{"formula": "rhombohedral Cs2Rb2HgBi2", "sg": "No. 166", "xc": "HSE", "theoretical widest gap in the density of states around EF [eV]": 0.841, "theoretical E_gap (HOMO-LUMO) [eV]": 0.841}
{"formula": "Ba2SiS4", "sg": "P21/m", "xc": "HSE", "theoretical widest gap in the density of states around EF [eV]": 4.167, "theoretical E_gap (HOMO-LUMO) [eV]": 4.167}
{"formula": "MoSSe", "case": "Sb_{Se} in a sheet, 1 in 12", "xc": "HSE", "theoretical widest gap in the density of states around EF [eV]": 1.141, "theoretical E_gap (HOMO-LUMO) [eV]": 0.669, "net magnetic moment of the simulation cell (spin only) [μ_B]": 1, "maximum spin magnetic moment on a single atom [μ_B]": 0.269}
{"formula": "monoclinic CuHgF5", "sg": "No. 12", "xc": "HSE", "remark": "doubtful", "theoretical widest gap in the density of states around EF [eV]": 2.352}
{"formula": "β-magnesium molybdate", "sg": "No. 12", "xc": "AM05", "theoretical widest gap in the density of states around EF [eV]": 3.883, "theoretical E_gap (HOMO-LUMO) [eV]": 3.883, "lab value": "band gap = 4.97 eV (single crystal, optical absorption edge)"}
{"formula": "tetragonal AgVF6", "sg": "No. 132", "xc": "DD-PBE0", "theoretical widest gap in the density of states around EF [eV]": 3.252, "theoretical E_gap (HOMO-LUMO) [eV]": 3.252}
{"formula": "monoclinic Li4Sr3Si2N6", "sg": "No. 12", "case": "neutral V_{Li}, 45-atom cell", "xc": "HSE", "theoretical widest gap in the density of states around EF [eV]": 3.334, "theoretical E_gap (HOMO-LUMO) [eV]": 0.000}
{"formula": "orthorhombic ordered PbS0.875Se0.125", "sg": "No. 65", "xc": "r²SCAN", "theoretical widest gap in the density of states around EF [eV]": 0.643, "theoretical E_gap (HOMO-LUMO) [eV]": 0.643}